Ba3Ru2FeO9 (P63/mmc): theory against experiment

Lattice constant c: calculated: PBE+U 14.07 Å | expt.: 14.077 Å (6H hexagonal perovskite, 300 K, powder XRD); 14.065 Å (6H perovskite)
Lattice constant a: calculated: PBE+U 5.782 Å | expt.: 5.725 Å (6H perovskite)